Calculated properties

4H-SnS2, at 4 GPa
functional: HSE06+D3(BJ)
calculated minimum direct energy gap: 2.248 eV
median optical excitation energy: 6.550 eV
measured: SnS2 (P-3m1) at ambient pressure: smallest direct gap 2.88 eV (optical measurement)

InBiS2 [R-3m]
functional: r²SCAN+D3(BJ)
DOS within ~0.2 eV of E_F: 0.132 states/eV per atom

UHg2 [P6/mmm], +2.4% isotropic strain within the (0001) plane
functional: r²SCAN
calculated bandgap: 0.00 eV

PtAuSb2 [P-3m1], keeping the PtAuBi2 lattice
functional: r²SCAN
avg. NN distance r_NN: 2.821 Å
⟨d_NN⟩ (Sb site, 6-fold coordination): 2.958 Å

PbZnSSe [P63mc]
functional: r²SCAN
cell volume per atom: 28.3 Å3/atom

Na6ZnSn2 [C2/m]
functional: GGA-PBEsol
cell volume per atom: 27.5 Å3/atom
measured: volume 28.26 Å³/atom (293 K, diffraction)

Ba2SnO2Se2 [P21/m]
functional: HSE
calculated minimum direct energy gap: 2.647 eV
median optical excitation energy: 6.917 eV

Ba2BiTaO6 [C2/m], uniaxial [100] strain of +1%
functional: GGA-PBEsol
frequency of the lowest Γ-point optical mode (negative values denote imaginary frequencies): 54.86 1/cm
one-third of the trace of the high-frequency dielectric tensor: 5.696
isotropically averaged refractive index n(λ → ∞): 2.387